Zn2SnGeO6 in R3, +1.6% biaxial strain in the (0001) plane, other dimensions held | HSE06@PBE | calculated band gap 2.91 eV
alpha-cristobalite SiO2 in P41212 | Tersoff (force field) | mean atomic volume 15.3 Å³ per atom [experimental value: volume = 14.36 Å³/atom (301 K, diffraction)]